Task: estimate the HSE06 result for BaSm2CuO5 (Pnma) (on the r2SCAN structure) (remark: on the structure from r²SCAN, of the electrons alone, at long wavelengths).
Answer: refractive index (RI) 2.08 and refractive index anisotropy (Δn) 0.0643

Q: What does PBEsol give for Cd₁₂Ge₁₇B₈O₅₈ (P4̄)?
A: The formation energy per atom is -1.76 eV per atom.

Task: estimate the optB88-vdW result for EuIr₂Si₂ (I4/mmm).
Answer: net magnetization 1.35 μB per atom

Task: estimate the HSE06+D3 result for niobium tin carbide MAX phase.
Answer: single-crystal elastic constant C33 330 GPa, single-crystal elastic constant C44 141 GPa and single-crystal elastic constant C66 98.0 GPa

In the lab, ZnSc2S4 (Fd-3m) shows a = 10.483 Å (spinel).
Q: What does HSE06+D3 give for ZnSc₂S₄ (Fd3̄m)?
A: The length of lattice vector a is 10.377 Å.

Q: What does r2SCAN, corrected for spin-orbit coupling give for alpha-strontium metatantalate?
A: The formation energy per atom is -3.29 eV per atom.

Q: What does r2SCANh give for L21 Co₂TiAl?
A: The atomic volume is 12.5 Å3/atom.

Q: What does rev-vdW-DF2 give for spinel ZnCr2S4 (Fd-3m)?
A: The spin moment of chromium is 2.60 Bohr magnetons.

Task: estimate the HSE06+D3 result for BaLa2In2S7 (Pbam).
Answer: theoretical minimum direct band gap 2.12 eV

In experiments on Os (P63/mmc), the longitudinal speed of sound is 5750 m/s, or 5.75 km/s (polycrystal, 293 K), the transverse speed of sound is 3340 m/s (hcp) and the Debye temperature is 500 K (compiled low-temperature limit).
Task: estimate the MS2 result for osmium (Os) (P6₃/mmc).
Answer: longitudinal wave velocity vl 6.05 km/s, shear sound velocity 3.57 km/s and Debye temperature 491 K

In experiments on Fe3Si (Fm-3m), the ordered moment is 2.2 μB (for Fe, the larger of two, with eight Fe neighbours).
Q: What does rev-vdW-DF2 give for D03 triiron silicide?
A: The spin moment of iron is 2.51 Bohr magnetons.

As measured, BaY2ZnO5 (Pnma) has a static permittivity of 15.4 (ceramic, at 10 GHz).
Task: estimate the BLYP result for BaY₂ZnO₅ (Pnma).
Answer: static dielectric constant ε0 25.8

Q: What does r2SCAN give for η-carbide-type Ti₄Ni₂O?
A: The spin moment of titanium is 0.46 Bohr magnetons and the spin moment of nickel is 0.42 Bohr magnetons.

Task: estimate the PBEsol result for chalcopyrite copper gallium sulfide (I4̄2d) (remark: the highest of several in any direction).
Answer: long-wavelength LO phonon frequency ωLO 381 1/cm

Q: What does BEEF-vdW give for α-silver gallium oxide?
A: The shear modulus (isotropic average) is 43.4 GPa, the polycrystalline elastic modulus E is 117 GPa, the ν (polycrystalline) is 0.346, the single-crystal elastic constant C11 is 209 GPa, the single-crystal elastic constant C12 is 76.4 GPa and the single-crystal elastic constant C13 is 57.9 GPa.

Experiment gives CeO2 (Fm-3m) a zone-centre TO phonon of 274 cm⁻¹ (F1u mode).
Q: What does LDA give for ceria (CeO2) (Fm-3m)?
A: The TO(Γ) frequency is 293 1/cm.

Experimentally, BiOBr (P4/nmm) has a = 3.93, c = 8.13 Å (E0_1 type).
Task: estimate the BLYP result for tetragonal bismuth oxybromide (P4/nmm) (remark: it relaxed far from the starting structure).
Answer: length of lattice vector a 4.007 Å and unit-cell parameter c 13.436 Å

Measurements on Sr5Nb4O15 (P-3c1) find a volume of 13.30 Å³/atom (293 K, diffraction).
Q: What does revPBE+D3 give for Sr₅Nb₄O₁₅ (P3̄c1)?
A: The atomic volume is 13.3 Å3/atom.

Measurements on LiAlSi2O6 (C2/c) find a volume of 9.73 Å³/atom (293 K, diffraction).
Task: estimate the BEEF-vdW result for LiAlSi2O6 (C2/c).
Answer: atomic volume 10.1 Å3/atom

In the lab, CaWO4 (I41/a) shows a volume of 13.03 Å³/atom (diffraction).
Q: What does r2SCAN+D4 give for scheelite calcium tungstate?
A: The atomic volume is 13.0 Å3/atom.

In experiments on BiOCl (P4/nmm), the formation enthalpy is -87.3 kcal/mol (298 K).
Task: estimate the revPBE+D3 result for tetragonal BiOCl (P4/nmm).
Answer: formation energy per atom -1.37 eV per atom

Q: What does r2SCAN0 give for orthorhombic potassium thioantimonate (remark: the highest polar mode's)?
A: The TO(Γ) frequency is 394 1/cm.

Task: estimate the BEEF-vdW result for beryllium carbide (Be₂C) (Fm3̄m).
Answer: B0 209 GPa

In the lab, CoI2 (P-3m1) shows a formation enthalpy of -88.7 kJ/mol (298 K).
Task: estimate the PBE+U result for alpha-cobalt(II) iodide.
Answer: formation energy per atom -0.22 eV per atom